Within WC, the (010) surface of BaPd2SnSb [P21/m] (7.0 Å film) is found to have a calculated band gap of 0.00 eV.

Cu1 Ga1 Pt2 [Fmmm] was studied in r2SCAN, where its calculated band gap equals 0.00 eV.

The (110) surface plane of Ag1 Cu1 La2 [P4/mmm] (slab thickness = 10.5 Å) was studied in r2SCAN, where its calculated band gap equals 0.00 eV.

A (001) film of Nb1 Ta10 (film thickness ~7 Å, {510}-oriented with respect to the parent cubic axes, W in place of the outermost Ta) was studied in HSE06, where its calculated band gap equals 0.00 eV.

SrCaPt2SiGe5 [Amm2] was studied in PBEsol, where its calculated band gap equals 0.00 eV.

Within HSE06+D3(BJ), a sheet of Cu2 Te1 [Cmcm] (1 layer thick) is found to have a calculated band gap of 0.00 eV. Experiment gives bulk Cu2 Te1 (phase not stated) an optical gap of 1.04 eV (approximate value, optical).

Within r2SCAN, Cu3 Na1 S2 Se1 Te1 Zr1 [Cm] is found to have a calculated band gap of 1.83 eV.

Within LDA, the (100) surface plane of Ga2 V1 Zn1 [I-4m2] (slab thickness = 7.3 Å) is found to have a calculated band gap of 0.00 eV.

The (110) surface plane of Fe3 Ni1 Pt2 [P4/mmm] (slab thickness = 11.2 Å) was studied in r2SCAN, where its calculated band gap equals 0.00 eV.

Within PBEsol+SOC, URu2Si2 [I4/mmm] (remark: not the ground state) is found to have a calculated band gap of 0.00 eV. When it is measured, the band gap is 0 eV (a metal, no gap).

The (11-20) surface plane of As1 Cs1 Zn1 [P-6m2] (slab thickness = 8.4 Å) was studied in vdW-DF3-opt1, where its calculated band gap equals 1.06 eV.

B1 Ga4 P5 [R3m] was studied in LDA, where its calculated band gap equals 0.68 eV.